{"formula": "Ba2CdO3", "sg": "I4/mmm", "xc": "DFT-HSE06", "calculated energy band gap [eV]": 2.86}
{"formula": "C", "sg": "C2/m", "xc": "DFT-r2SCAN", "calculated energy band gap [eV]": 3.78, "experiment": "C (diamond, Fd-3m): band gap = 5.45 eV (298 K)"}
{"formula": "trigonal RbFeGaF₆", "sg": "P312, #149", "case": "shear strain of +3.6% between the [0001] and [11̄00] directions", "xc": "PBE0", "remark": "doubtful: the cells may differ in a second way, such as a distortion that only some of them made, so their differences needn't come from the stated change", "calculated energy band gap [eV]": 4.35}
{"formula": "monoclinic CaSnCl₄", "sg": "C2/m, #12", "case": "under biaxial strain of +2.4% in the (100) plane", "xc": "r2SCAN+rVV10", "calculated energy band gap [eV]": 3.14}
{"formula": "tetragonal Zn₂B₂SiO₇", "sg": "P4̄2₁m, #113", "xc": "DFT-HSE06", "calculated energy band gap [eV]": 5.41}
{"formula": "Mg6SnSiNF", "sg": "F-43m", "case": "-0.8% uniaxial strain along [111]", "xc": "DFT-HSE06", "calculated energy band gap [eV]": 0.00}
{"formula": "tetragonal TiNi₆Si", "sg": "P4/mmm, #123", "case": "in the VNi₆Si lattice", "xc": "DFT-PBEsol", "calculated energy band gap [eV]": 0.00}
{"formula": "tetragonal Sc₂CoIn", "sg": "P4/mmm, #123", "xc": "DFT-HSE06", "calculated energy band gap [eV]": 0.00}
{"formula": "triclinic CuAg₃Hg₂Si₂S₈", "sg": "P1, #1", "case": "under an applied pressure of 1.5 GPa", "xc": "M06-HF", "calculated energy band gap [eV]": 7.05}
{"formula": "monoclinic FeBiTe", "sg": "P2₁/c, #14", "case": "in the FeSbTe lattice", "xc": "DFT-HSE06", "calculated energy band gap [eV]": 0.72}
{"formula": "hexagonal InGaS₃", "sg": "P6₁, #169", "case": "under biaxial strain of -1% in the (0001) plane", "xc": "DFT-HSE06", "calculated energy band gap [eV]": 3.27, "experiment": "unstrained InGaS3 (P61): band gap = 2.73 eV (imaging spectroscopic ellipsometry)"}
{"formula": "trigonal SiSe₂", "sg": "P3̄m1, #164", "xc": "r2SCAN+D3(BJ)", "calculated energy band gap [eV]": 0.73, "experiment": "SiSe2 (phase not stated): band gap = 2.4 eV"}